Computed values

Experimentally, SiO2 (P42/mnm) has a volume of 7.75 Å³/atom (diffraction). According to DFT (PBEsol), stishovite (silicon dioxide) has an average volume per atom of 7.9 Å^3/atom.
At the DFT (PBE) level, CaGa2P2 (P63/mmc, no. 194) ((0001)-plane biaxial strain: +0.8%) shows an average volume per atom of 21.7 Å^3/atom.
At the DFT (PBE) level, SnWO5 (I4mm, no. 107) shows an average volume per atom of 18.9 Å^3/atom.
At the PET-OMat-S (machine-learned potential) level, RuCuAl4 (P4/nmm, no. 129) ((001)-plane biaxial strain: -1%) shows an average volume per atom of 16.4 Å^3/atom.
Experimentally, CdS (F-43m) has a volume of 24.81 Å³/atom (diffraction). According to DFT (LDA), zinc-blende CdS (F-43m) has an average volume per atom of 23.7 Å^3/atom.
According to DFT (PBEsol), In4Te2SeS (Fmm2, no. 42) ((010)-plane biaxial strain: +1%) has an average volume per atom of 28.5 Å^3/atom.
According to DFT (PBE), SnSi7 (Pm, no. 6) ((100)-plane biaxial strain: +0.75%) has an average volume per atom of 22.4 Å^3/atom.
At the PBE+D3(BJ) level, W3HfS8 (P-6m2, no. 187) ((0001)-plane biaxial strain: -2%) shows an average volume per atom of 17.6 Å^3/atom.
According to MACE-MPA-0 (machine-learned potential), AgHg2InSe4 (Cm, no. 8) has an average volume per atom of 30.2 Å^3/atom.
In the lab, CsH (Fm-3m) shows a volume of 32.40 Å³/atom (diffraction). According to DFT (LDA), B1 caesium hydride has an average volume per atom of 28.4 Å^3/atom.
According to DFT (PBE), CuAl3 (R-3m, no. 166) has an average volume per atom of 15.1 Å^3/atom.
At the DFT (PBEsol) level, V5MoN6 (P-6m2, no. 187) shows an average volume per atom of 8.6 Å^3/atom.
Measurements on unstrained KTaO3 (Pm-3m) find a volume of 12.69 Å³/atom (298 K, diffraction). At the DFT (PBE) level, cubic perovskite potassium tantalum oxide ((001)-plane biaxial strain: +2%) shows an average volume per atom of 13.5 Å^3/atom.
In the lab, Co (Fm-3m) shows a volume of 11.13 Å³/atom (291 K, diffraction). According to MACE-MPA-0 (machine-learned potential), cobalt metal (Cmcm, no. 63) has an average volume per atom of 11.5 Å^3/atom.
At the MACE-MPA-0 (machine-learned potential) level, Ga2PAs (P-4m2, no. 115) shows an average volume per atom of 22.2 Å^3/atom.
At the MACE-MPA-0 (machine-learned potential) level, Mg2Zn2S3Se (P3m1, no. 156) ((10-10)-plane biaxial strain: +0.8%) shows an average volume per atom of 22.9 Å^3/atom.
According to AM05, perovskite RbMnF3 (Pm-3m) (-1% biaxial strain in the (001) plane) has an average volume per atom of 15.0 Å^3/atom.
According to MACE-MPA-0 (machine-learned potential), SnGe2O6 (C222, no. 21) has an average volume per atom of 18.7 Å^3/atom.
According to DFT (PBEsol), In3AsSb2 (I-4m2, no. 119) ((100)-plane biaxial strain: -0.75%) has an average volume per atom of 32.2 Å^3/atom.
In experiments on unstrained ScAuSn (F-43m), the volume is 22.04 Å³/atom (diffraction). At the DFT (PBE) level, half-Heusler ScAuSn (+3% [001] uniaxial strain) shows an average volume per atom of 23.2 Å^3/atom.
At the EAM (force field) level, FePtNi6 (P4/mmm) shows an average volume per atom of 11.2 Å^3/atom.
At the PBE+U level, Gd3Ni7BP (P63/mmc, no. 194) shows an average volume per atom of 14.3 Å^3/atom.
At the SCAN level, SrPbZr2O6 (P4/mmm, no. 123) shows an average volume per atom of 14.3 Å^3/atom.
According to Stillinger-Weber (force field), Zn2SSe (P-4m2, no. 115) has an average volume per atom of 21.3 Å^3/atom.
Experimentally, GdCu (Pm-3m) has a volume of 21.47 Å³/atom (diffraction). According to PET-OMat-S (machine-learned potential), GdCu (Pm-3m) has an average volume per atom of 21.5 Å^3/atom.
In experiments on unstrained LiAlO2 (P41212), the volume is 10.52 Å³/atom (diffraction). At the PET-MAD-S 1.6 (machine-learned potential) level, layered α-lithium metaaluminate ((11-20)-plane biaxial strain: +1%) shows an average volume per atom of 8.1 Å^3/atom.
At the SevenNet-l3i5 (machine-learned potential) level, Fe2PtPd (Pmmm, no. 47) (remark: doubtful: it relaxed to a cell whose proportions differ from the given one's by over 8%) shows an average volume per atom of 14.2 Å^3/atom.
According to DFT (LDA), SrHfH6 (C2/m, no. 12) has an average volume per atom of 8.2 Å^3/atom.
At the DFT (PBEsol) level, PtLiSi (F-43m, no. 216) shows an average volume per atom of 15.2 Å^3/atom.
At the PBE+D3(BJ) level, SbAsF6 (Pm, no. 6) (remark: doubtful) shows an average volume per atom of 16.7 Å^3/atom.
Experiment gives unstrained CdTe (F-43m) a volume of 34.01 Å³/atom (diffraction). According to DFT (PBEsol), cadmium(II) telluride (-1% [111] uniaxial strain) has an average volume per atom of 34.1 Å^3/atom.
At the DFT (PBE) level, Ti2PtZn (P4/mmm, no. 123) shows an average volume per atom of 15.8 Å^3/atom.